Cd4Se3Te [P3m1]; revPBE; theoretical band gap Eg 0.18 eV
Al2NP [#164]; LDA (VWN); density of states within about 0.2 eV of the Fermi energy 0.302 states/eV per atom; Fermi velocity averaged over the Fermi surface 9.709 10⁵ m/s
HfS8Sn2Zr [#6], +2% biaxial strain in the (001) plane; vdW-DF-cx; theoretical band gap Eg 0.81 eV
PtS4Sn [#10]; MACE-MPA-0+D3(BJ) (machine-learned potential) (remark: without LO-TO splitting); maximum zone-center phonon frequency (no LO-TO splitting) 330 1/cm
SnGePb4 [P3m1]; LAK; formation energy per atom 0.13 eV per atom
TlGaSeTe [P4mm], at 4 GPa; LDA; density of states within about 0.2 eV of the Fermi energy 0.413 states/eV per atom; Fermi velocity averaged over the Fermi surface 7.897 10⁵ m/s
β-Ag2Te [P21/c], -0.75% biaxial strain in the (001) plane; LDA; density of states within about 0.4 eV of the Fermi energy 0.152 states/eV per atom
Pb4S3Se [#47], -1.2% biaxial strain in the (001) plane; r²SCAN; lattice parameter a 4.211 angstrom; b lattice parameter 5.956 angstrom; unit-cell edge length c 8.604 angstrom; mass per unit volume 7.726 g/cc; mean NN distance 2.973 angstrom; shortest S–X distance (X in the first shell) 2.964 angstrom
AuCuSn8 [#21], +3% shear strain between [100] and [001]; r²SCAN (remark: doubtful); density of states within about 0.2 eV of the Fermi energy 0.413 states/eV per atom
AgCuAu2Sn2 [Immm], -1.5% uniaxial strain along [001]; GGA-PBE; mean atomic volume 19.9 Å³ per atom
Si7Sn5 [#156]; MACE-MPA-0 (machine-learned potential); mean atomic volume 26.3 Å³ per atom
AsIn2P [#115]; GFN1-xTB (tight binding); total-energy difference E − E_P3m1 -10.98 meV atom⁻¹
Fe7Co [P2/m]; r²SCAN; density of states within about 0.2 eV of the Fermi energy 0.547 states/eV per atom; spin polarization near the Fermi level -53.93 %; maximum local spin moment 2.647 Bohr magnetons
ZrN [P-6m2]; GGA-PBEsol; mean atomic volume 12.1 Å³ per atom; vs experiment: ZrN (Fm-3m): volume = 11.99 Å³/atom (diffraction)
Sc2PbZrO6 [Pmn21], +4.5% uniaxial strain along [100]; HSE; theoretical band gap Eg 4.45 eV
Hg2SSe [#8]; r²SCAN (remark: doubtful); formation energy per atom -0.21 eV per atom
CrN4Nb2W [#38], +2% biaxial strain in the (001) plane, other dimensions held; GGA-PBE; theoretical band gap Eg 0.00 eV
Sn2Re2S7Se [P3m1]; PBE+D3(BJ); mass per unit volume 6.346 g/cc; mean NN distance 2.503 angstrom; lattice parameter a 3.432 angstrom; unit-cell edge length c 23.43 angstrom; average nearest-neighbor distance at the 6-coordinate Sn site 2.570 angstrom
CoMnNi6 [#123]; PET-OMat-S (machine-learned potential); mean atomic volume 11.1 Å³ per atom
gallium(II) telluride (GaTe), two-dimensional structure; PET-OMat-S (machine-learned potential); average in-plane Young's modulus of the sheet 50.82 N/m
C2HfZr [#123]; GGA-PBE; density of states within about 0.2 eV of the Fermi energy 0.143 states/eV per atom
La3NbO7 [Cmmm]; HSE06@PBE; theoretical smallest direct gap 4.945 eV
Ga2Sb2Se3Te3 [#8]; LDA; theoretical band gap Eg 0.00 eV
C2Nb2STa2Te [#25], +3% uniaxial strain along [010], other dimensions held; SCAN; theoretical band gap Eg 0.00 eV